{"compound": "SrPdPt2O6", "space_group": "Cmmm", "system": "neutral O vacancy (4-fold site), 30-atom cell", "method": "HSE06", "calculated largest energy gap near the Fermi level [eV]": 0.647, "calculated occupied-unoccupied gap [eV]": 0.647}
{"compound": "KLaTi2O6", "space_group": "P4/mmm", "method": "vdW-DF-cx", "calculated largest energy gap near the Fermi level [eV]": 1.831, "calculated occupied-unoccupied gap [eV]": 1.831}
{"compound": "cubic dicalcium stannide", "system": "P dopant on a Sn site, 1 in 8", "method": "r2SCAN", "remark": "doubtful: the moment doesn't fit the electron count, so bands are partly filled on this k-mesh", "calculated largest energy gap near the Fermi level [eV]": 0.627, "calculated occupied-unoccupied gap [eV]": 0.000, "expt.": "undoped Ca2Sn (PbCl2 type, Pnma): band gap 0.9 eV"}
{"compound": "ordered CdS0.25Te0.75", "space_group": "#38", "method": "MS1", "calculated largest energy gap near the Fermi level [eV]": 0.537, "calculated occupied-unoccupied gap [eV]": 0.537}
{"compound": "YSO", "space_group": "#64", "method": "PBEsol0", "calculated largest energy gap near the Fermi level [eV]": 2.846, "calculated occupied-unoccupied gap [eV]": 2.846}
{"compound": "Sr2CuO2At", "space_group": "R-3m", "method": "RS-DDH", "calculated largest energy gap near the Fermi level [eV]": 3.943, "calculated occupied-unoccupied gap [eV]": 3.943}
{"compound": "Cs2Hg3I8", "space_group": "#8", "method": "r²SCAN0", "calculated largest energy gap near the Fermi level [eV]": 3.565, "calculated occupied-unoccupied gap [eV]": 3.565}
{"compound": "In4AlP2As3", "space_group": "Imm2", "method": "PBEsol", "calculated largest energy gap near the Fermi level [eV]": 0.315, "calculated occupied-unoccupied gap [eV]": 0.315}
{"compound": "stannite Cu2ZnGeS4", "space_group": "I-42m", "system": "As substituting for Ge, 1 in 5", "method": "DD-r²SCANH", "remark": "doubtful", "calculated largest energy gap near the Fermi level [eV]": 0.789, "expt.": "undoped Cu2ZnGeS4 (stannite, I-42m): band gap 2.25 eV (300 K, direct)"}
{"compound": "SrZnO2", "space_group": "P3121", "system": "N substituting for O, 1 in 18", "method": "HSE06", "remark": "doubtful", "calculated largest energy gap near the Fermi level [eV]": 2.255, "expt.": "SrZnO2 (Pnma): band gap 3.95 eV (nanostructure, optical absorption edge)"}
{"compound": "Hf2TiVO8", "space_group": "#47", "system": "neutral O vacancy defect (next to 1 Hf and 2 Ti), 36-atom cell", "method": "HSE12s", "remark": "doubtful", "calculated largest energy gap near the Fermi level [eV]": 1.232}
{"compound": "ordered ZnSnP0.5As1.5", "space_group": "#5", "system": "Ag dopant on a Zn site, 1 in 12", "method": "HSE06", "calculated largest energy gap near the Fermi level [eV]": 0.762, "calculated occupied-unoccupied gap [eV]": 0.000}